Simulation summary

Ga2SiTe (space group I-42d) by DD-RSH-CAM -> bandgap calculated with the DD-RSH-CAM functional 1.39 eV
Zn2LaPN4 (space group I-42m), pH: 7 by a Pourbaix diagram (r2SCAN, with tabulated energies of ions and oxides) -> energy above the Pourbaix hull at pH = 7 and E = 1.23 V 2.93 eV atom⁻¹, atomic fraction lost to dissolution or gas evolution at pH 7 and 1.23 V (excluding O and H) 75 %, Pilling–Bedworth ratio for the O-containing solids formed at pH 7 and 1.23 V 0.8
Sc6As5Se (space group C2/m) by r2SCAN -> surface energy for the energetically favored orientation and termination 0.70 J m⁻², work function Φ for the most stable facet and termination 3.83 eV
Nb3NiS6 (space group P6322) by r2SCAN -> density 5.05 g/cc, energy above the lowest-energy combination of other phases -9 meV atom⁻¹, E_coh per atom 5.34 eV atom⁻¹, density of states at the Fermi energy 0.30 per eV per atom; vs experimental value: density 5.15 g/cm³ (X-ray)
NiMn2 (space group Pnma) by r2SCAN -> volume 12.9 Å³ per atom
BeHg2Te3 (space group Cc) by the study of doping limits (r2SCAN+rVV10, against HSE06's band edges) -> E_pin(p-type) − E_VBM -0.44 eV, upper limit of the Fermi level under n-type doping, measured down from the CBM 0.32 eV, min(n-type doping limit below CBM, p-type doping limit above VBM) -0.44 eV
Nb3S5 (space group P1) by r2SCAN -> density 4.95 g/cc, energy above the lowest-energy combination of other phases -15 meV atom⁻¹, E_coh per atom 5.57 eV atom⁻¹, density of states at the Fermi energy 0.09 per eV per atom
CuTmS2 (space group Pnma) by the study of doping limits (r2SCAN+rVV10, against HSE06's band edges) -> upper limit of the Fermi level under n-type doping, measured down from the CBM 1.29 eV, E_pin(p-type) − E_VBM 0.31 eV
InTe2 (space group Cmcm) by r2SCAN+rVV10 -> volume 30.8 Å³ per atom
SnCu16Ca7S16 (01-12) (space group P-3m1) by r2SCAN -> surface energy per unit area 0.45 J m⁻²
Sc3C (space group P-3m1) by r2SCAN+rVV10 -> volume 19.5 Å³ per atom
corundum-type In2O3 (space group R-3c) by HSE06 -> calculated Eg 2.78 eV; vs experimental value: band gap 3.0 eV (corundum type, approximate)
orthorhombic perovskite barium zirconium sulfide by r2SCAN -> volume 25.1 Å³ per atom
AlInZnO4 (space group Cmcm) by r2SCAN -> self-trapped hole level depth 1.76 eV, hole self-trapping energy 0.549 eV
PdAuIn2 (space group P-3m1) by r2SCAN+rVV10 -> volume 20.9 Å³ per atom
MoPd15Se32 (space group P-1) by r2SCAN -> density 7.00 g/cc, energy above the lowest-energy combination of other phases 54 meV atom⁻¹, E_coh per atom 3.38 eV atom⁻¹, density of states at the Fermi energy 0.17 per eV per atom
Zr2SiAs3 (001) (space group P-4m2) by the study of adsorption in HSE06+D4 (starting from r2SCAN's structures) -> E_ads of OH (HSE06+D4) 0.10 eV
In3Ir (space group P42/mnm) by r2SCAN+rVV10 -> bulk modulus B 102 GPa
Ta4Fe4Si7 (space group I4/mmm), (310) surface by r2SCAN -> surface energy per unit area 2.40 J m⁻²
Ti6CN (space group P-31c), dilute Se impurity by r2SCAN -> enthalpy of solution of Se substituting for C -1.40 eV, C-site substitutional solution enthalpy of Se at solute saturation 1.43 eV, ΔV per Se-for-C substitution 14.1 Å^3
SrCeO3 (space group Pnma), (110) surface by r2SCAN -> surface energy per unit area 0.95 J m⁻²
MgHfO3 (space group R-3) by HSE06 -> calculated Eg 6.78 eV
Ni3Zn4HgMg24O32 (100) (space group I4/mmm) by r2SCAN+U -> surface energy per unit area 0.98 J m⁻²
BaPbB2O6 (01-12) (space group R-3) by r2SCAN -> surface energy per unit area 0.65 J m⁻²